ordered In<sub>0.5</sub>Al<sub>1.5</sub>O<sub>3</sub> in R3, rhombohedral, germanium-for-aluminum substitution (site 1 of 3), 1 out of 12; GGA-PBEsol; a-axis lattice constant: 5.007 Å; unit-cell parameter c: 13.40 Å; per-atom volume change ΔV/V<sub>0</sub>: 1.667 %
2H-AlAuO<sub>2</sub>(10-10), 12.7 Å slab; GGA-PBE; mean nearest-neighbor separation: 1.971 Å; film thickness t from the outermost nuclear positions: 12.03 Å; minimum atomic pair distance r<sub>min</sub>: 1.847 Å
monoclinic Ga2S3 in Cc, (010) surface, 6.4 Å film; HSE06@PBE; calculated direct band gap: 3.136 eV; vs observed: bulk Ga2S3 (Cc): band gap 3.2 eV
ordered In<sub>0.5</sub>Ga<sub>0.5</sub>P<sub>0.5</sub>As<sub>0.5</sub> in R3m, rhombohedral, neutral arsenic-on-indium antisite defect, -0.75% biaxial strain in the (0001) plane of the ordered structure, 28-atom supercell; PBE+D3(BJ); calculated HOMO-LUMO gap: 0.157 eV
Sn, (110) slab, thickness of about 10 Å, with substitution of the outermost Sn by In; GGA-PBE; density of states N(E) averaged over approximately E<sub>F</sub> ± 0.2 eV: 0.542 states/eV per atom
FeB in Pnma; GGA-PBEsol; density of states N(E) averaged over approximately E<sub>F</sub> ± 0.2 eV: 0.793 states/eV per atom; spin polarization around the Fermi energy: -77.56 %; largest atomic spin magnetic moment: 1.161 Bohr magnetons; vs observed: ordered moment 1.1 μB (for Fe, 4 K, magnetisation)
BiSbSe<sub>3</sub> in R3m, rhombohedral; PET-MAD-S 1.6+D3(BJ) (machine-learned potential); lowest ω<sub>opt</sub>(Γ) (< 0 if imaginary): 45.62 cm⁻¹
tin platinum sulfide SnPtS<sub>4</sub> in C2/m, monoclinic; DFT-LDA (remark: doubtful: it includes the strain energy of another functional's geometry); heat of formation: -0.5 eV per atom
zirconium titanium nitride ZrTiN in Cmmm, orthorhombic, (010) face, 3.8 Å slab; GGA-PBE; γ<sub>surf</sub>: 2.3 J/m²
ordered Ba<sub>0.5</sub>Sr<sub>0.5</sub>Nb<sub>3</sub>O<sub>6</sub> in R3m, rhombohedral; SevenNet-0 (machine-learned potential); heat of formation: -2.2 eV per atom
Ge2AsP, sheet; GGA-PBE; a-axis lattice constant: 3.734 Å; cell parameter along the b axis: 21.83 Å; mean nearest-neighbor separation: 2.401 Å; vertical distance between the top and bottom atoms: 5.040 Å; average nearest-neighbor distance around Ge (CN = 4): 2.447 Å
NaLaCd4P4 in P2/m; GGA-PBEsol (remark: doubtful); m<sub>e</sub>*: 0.24 mₑ
Sn<sub>3</sub>S<sub>5</sub>Se in P3m1, trigonal, bismuth-for-sulfur substitution (site 2 of 5), 1 out of 20; PET-OMat-S (machine-learned potential) (remark: doubtful: it includes the strain energy of another functional's geometry); energy of substitution: 1.7 eV
W<sub>3</sub>GeSi<sub>5</sub>(100) in Fmm2, orthorhombic, 9.1 Å slab; MACE-MPA-0 (machine-learned potential); γ<sub>surf</sub>: 1.8 J/m²
cadmium tin oxide CdSn<sub>5</sub>O<sub>6</sub> in Pmm2, orthorhombic; r2SCAN+D3(BJ); density of states N(E) averaged over approximately E<sub>F</sub> ± 0.4 eV: 0.109 states/eV per atom
hafnium titanium nitride HfTi<sub>5</sub>N<sub>6</sub> in C2/m, monoclinic, neutral vacancy on the titanium sublattice (site 2 of 3), supercell of 24 atoms; r²SCAN; density of states N(E) averaged over approximately E<sub>F</sub> ± 0.4 eV: 0.336 states/eV per atom
ordered Ta<sub>0.5</sub>Nb<sub>0.5</sub>WO<sub>4</sub>(010) in Cmm2, orthorhombic, 10.5 Å slab; r²SCAN (remark: doubtful: it includes the strain energy of another functional's geometry); γ<sub>surf</sub>: 1.7 J/m²
CuAl<sub>4</sub> intermetallic in Immm, orthorhombic, (010) face, 7.7 Å slab; PW91 (remark: doubtful); density of states N(E) averaged over approximately E<sub>F</sub> ± 0.2 eV: 0.387 states/eV per atom
MoSSe in P6<sub>3</sub>mc, hexagonal, two-dimensional crystal, layer count 1; r²SCAN; hole effective mass m<sub>h</sub>* harmonically averaged over directions: 0.657 mₑ
ordered AlAs<sub>0.5</sub>Sb<sub>0.5</sub>(11-20) in R3m, rhombohedral, 4.2 Å slab; HSE06@PBE; calculated bandgap: 2.3 eV
alpha-Pt<sub>2</sub>Si, neutral platinum self-interstitial, 24-atom supercell, Pt-rich conditions; PET-MAD-S 1.6 (machine-learned potential) (remark: doubtful); formation energy E<sub>f</sub>: 3.2 eV
ordered PbSe<sub>0.6</sub>Te<sub>0.4</sub> in C2/m, monoclinic; GGA-PBEsol; calculated direct band gap: 0.374 eV
cubic SrTiO3 in Pm-3m, N substituting for O, 16.7% N; revPBE; calculated width of the largest electronic gap close to E<sub>F</sub>: 0.678 eV; calculated HOMO-LUMO gap: 0.000 eV; vs observed: undoped SrTiO3 (perovskite, Pm-3m): band gap 3.25 eV (indirect)
niobium tungsten silicide NbWSi<sub>4</sub> in Cmmm, orthorhombic; GGA-PBEsol; lowest ω<sub>opt</sub>(Γ) (< 0 if imaginary): 164.0 cm⁻¹
scandium indium nitride Sc<sub>5</sub>InN<sub>6</sub> in C2/m, monoclinic, (100) face, 6.8 Å slab; r²SCAN; conduction band minimum below the vacuum level: 2.7 eV
WC-type NbN in P-6m2, (11-20) surface, 4.4 Å film; r²SCAN; density of states N(E) averaged over approximately E<sub>F</sub> ± 0.2 eV: 0.781 states/eV per atom
BaMg<sub>14</sub>Ga intermetallic in Amm2, orthorhombic, tin-for-magnesium substitution (site 2 of 7), 1.79% Sn-doped; r²SCAN; density of states N(E) averaged over approximately E<sub>F</sub> ± 0.4 eV: 0.448 states/eV per atom
rhombohedral Bi in R-3m, (0001) surface, 3.9 Å film; DFT-LDA; ionization energy: 5.0 eV
HfTiSi2 in Pmc21, neutral Hf vacancy (site 1 of 2), 32-atom cell; DFT-LDA; mean radial shift ⟨Δr⟩ of the defect's first neighbours (negative if inward): -0.083 Å; maximum host-atom displacement Δr<sub>max</sub>: 0.125 Å
α-SnO in P4/nmm; revPBE+D3(BJ); density of states N(E) averaged over approximately E<sub>F</sub> ± 0.2 eV: 0.039 states/eV per atom
Pd<sub>2</sub>In<sub>3</sub> intermetallic in P-3m1, trigonal, zinc-for-indium substitution (11-fold site), 1 out of 18; GGA-PBE (remark: doubtful); density of states N(E) averaged over approximately E<sub>F</sub> ± 0.4 eV: 0.344 states/eV per atom
ordered HgS<sub>0.5</sub>Se<sub>0.5</sub> in P3m1, trigonal; PBE+D3; calculated bandgap: 0.0 eV